rigid-ion Morse (force field) gives ordered Si0.5Ge0.5O2 (I41md) ([001] axis strained uniaxially by +2%) (remark: without LO-TO splitting) a highest Γ-point phonon frequency of 1019 cm⁻¹.
GGA-PBEsol predicts that ordered AlSb0.75As0.25 (P-43m) (remark: without LO-TO splitting) has a highest Γ-point phonon frequency of 349 cm⁻¹.
revPBE gives an isolated sheet of ordered In0.5Ga0.5Se (uniaxially strained by +2% along a shortest lattice vector) (remark: without LO-TO splitting) a highest Γ-point phonon frequency of 251 cm⁻¹.
GGA-PBEsol predicts that SnGeSi2O8 (Pmmm) (remark: without LO-TO splitting) has a highest Γ-point phonon frequency of 889 cm⁻¹.
r²SCAN+rVV10 gives Pb3MgO4 (P4/mmm) (remark: without LO-TO splitting) a highest Γ-point phonon frequency of 623 cm⁻¹.
MACE-MPA-0 (machine-learned potential) predicts that CdCu2O3 (P3m1) (remark: without LO-TO splitting) has a highest Γ-point phonon frequency of 521 cm⁻¹.
GGA-PBEsol predicts that an isolated sheet of MoSe2 (remark: without LO-TO splitting) has a highest Γ-point phonon frequency of 355 cm⁻¹.
MACE-MPA-0 (machine-learned potential) gives LuGaGe (P-6m2) (remark: without LO-TO splitting) a highest Γ-point phonon frequency of 268 cm⁻¹.
GGA-PBEsol predicts that TaNbV2O10 (Pm) ((100) biaxial strain, ε = +2.4%) (remark: without LO-TO splitting) has a highest Γ-point phonon frequency of 941 cm⁻¹.
SevenNet-l3i5+D3(BJ) (machine-learned potential) gives Sc3Y2AlN6 (Cm) (remark: without LO-TO splitting) a highest Γ-point phonon frequency of 678 cm⁻¹.
GGA-PBE gives PbSi2 (I-4m2) (same cell size and shape as SnSi2) (remark: without LO-TO splitting) a highest Γ-point phonon frequency of 433 cm⁻¹.
SevenNet-l3i5+D3(BJ) (machine-learned potential) gives LaAgOSe (P3m1) (on the lattice of LaAgOTe) (remark: without LO-TO splitting) a highest Γ-point phonon frequency of 248 cm⁻¹.
GGA-PBEsol gives PdCuCoSn (P3m1) (remark: without LO-TO splitting) a highest Γ-point phonon frequency of 287 cm⁻¹.
revPBE predicts that MnSe (P63/mmc) (remark: not the ground state; doubtful: it relaxed to a cell whose proportions differ from the given one's by over 8%; without LO-TO splitting) has a highest Γ-point phonon frequency of 220 cm⁻¹.
GGA-PBE gives CsCdF2I (Pmmm) (remark: without LO-TO splitting) a highest Γ-point phonon frequency of 302 cm⁻¹.
LDA gives an isolated sheet of AlCl3 (remark: without LO-TO splitting) a highest Γ-point phonon frequency of 502 cm⁻¹.
PET-MAD-S 1.6+D3(BJ) (machine-learned potential) predicts that ScBi2SbTe6 (R3m) (remark: without LO-TO splitting) has a highest Γ-point phonon frequency of 228 cm⁻¹.
SevenNet-0 (machine-learned potential) gives CeRu2Si2 (I4/mmm) ((001) biaxial strain, ε = -1.5%) (remark: without LO-TO splitting) a highest Γ-point phonon frequency of 355 cm⁻¹.
In experiments on unstrained SrTiO3 (cubic perovskite, Pm-3m), the highest zone-centre phonon is 546 cm⁻¹ (earlier experimental reports). PET-OMAD-S (machine-learned potential) gives cubic SrTiO3 (Pm-3m) ((110) biaxial strain, ε = +0.8%) (remark: without LO-TO splitting) a highest Γ-point phonon frequency of 517 cm⁻¹.
GGA-PBE gives Al4PN2Sb (P3m1) (remark: without LO-TO splitting) a highest Γ-point phonon frequency of 739 cm⁻¹.
r²SCAN predicts that an isolated sheet of SnS2 (biaxial in-plane strain ε = +4.5%) (remark: without LO-TO splitting) has a highest Γ-point phonon frequency of 329 cm⁻¹.
PET-OMat-S+D3(BJ) (machine-learned potential) gives GaAl6As7 (I-4m2) (remark: without LO-TO splitting) a highest Γ-point phonon frequency of 397 cm⁻¹.
As measured, RbCl (Fm-3m) has a highest zone-centre phonon of 118 cm⁻¹ (film, far-infrared transmission). GGA-PBEsol predicts that RbCl (Pm-3m) (+1% biaxial strain parallel to (110), zero out-of-plane strain) (remark: without LO-TO splitting) has a highest Γ-point phonon frequency of 99 cm⁻¹.
GGA-PBEsol predicts that CdZnSSe (Pmc21) (+1.2% uniaxial strain along [010]) (remark: without LO-TO splitting) has a highest Γ-point phonon frequency of 281 cm⁻¹.
PET-MAD-S 1.6 (machine-learned potential) predicts that SrSbBr (Fdd2) (remark: without LO-TO splitting) has a highest Γ-point phonon frequency of 126 cm⁻¹.
PET-MAD-S 1.6 (machine-learned potential) gives Zn2AgAl (F-43m) (remark: without LO-TO splitting) a highest Γ-point phonon frequency of 213 cm⁻¹.
revPBE predicts that PbGeCSi (R3m) (remark: without LO-TO splitting) has a highest Γ-point phonon frequency of 799 cm⁻¹.
GGA-PBE gives AgCuCl2 (R3m) (at p = 6 GPa) (remark: without LO-TO splitting) a highest Γ-point phonon frequency of 319 cm⁻¹.
Experiment gives ScPb2TaO6 (Fm-3m) a highest zone-centre phonon of 830 cm⁻¹ (Raman scattering). GGA-PBE predicts that ScPb2TaO6 (P4/mmm) (remark: without LO-TO splitting) has a highest Γ-point phonon frequency of 732 cm⁻¹.
GGA-PBEsol predicts that RuGe (Pm-3m) ([001] axis strained uniaxially by -1.2%) (remark: without LO-TO splitting) has a highest Γ-point phonon frequency of 174 cm⁻¹.
r²SCAN gives AlBN2 (R3m) (remark: without LO-TO splitting) a highest Γ-point phonon frequency of 1025 cm⁻¹.
PET-OMat-S (machine-learned potential) gives GaAl2P2Sb (Imm2) (remark: without LO-TO splitting) a highest Γ-point phonon frequency of 401 cm⁻¹.